crystal, space group, system, theory, result, observed
Co6CuRhTa4, "Cm, no. 8", biaxially strained by -2.4% in the (100) plane, DFT (PBEsol), N(E) within ~0.4 eV of E_F 1.224 states/eV per atom; near-E_F spin polarization -8.50 %; largest single-site spin moment (m_max) 0.913 μB; E_strained − E_unstrained 21.80 meV per atom; mean in-plane stress σ_∥ (positive = tensile) -11.77 GPa, -
Pb2ScTa, "Amm2, no. 38", -, DFT (PBE), N(E) within ~0.4 eV of E_F 0.729 states/eV per atom, -
S8TaW3, "Pmm2, no. 25", -, r²SCAN+D3(BJ), N(E) within ~0.4 eV of E_F 0.229 states/eV per atom, -
CuMnSb, "I-4m2, no. 119", -, BLYP, N(E) within ~0.4 eV of E_F 0.374 states/eV per atom; largest single-site spin moment (m_max) 3.871 μB, "CuMnSb (cubic half-Heusler, F-43m): ordered moment = 3.9 μB (for Mn)"